Simulation summary

Crystal  Space group  Case  measured  Method  Result
MgMnO3  R-3  -  ordered moment 2.527 μB (for Mn, 3 K, powder neutron diffraction)  DFT (LDA)  largest on-site spin moment 2.573 Bohr magnetons
NiPdCoFe3  Cm  (010) surface, slab thickness = 5.4 Å  -  DFT-PBEsol  net magnetic moment μ 1.90 μ_B/atom
ordered TiGe0.5Si1.5  C2  (100) surface, slab thickness = 4.2 Å  -  DFT-PBE  density of states within about 0.2 eV of the Fermi energy 0.649 states/eV per atom
titanium monosilicide  Cmmm  neutral antisite silicon on the titanium sublattice, 32-atom supercell  -  TPSS  density of states within about 0.4 eV of the Fermi energy 0.602 states/eV per atom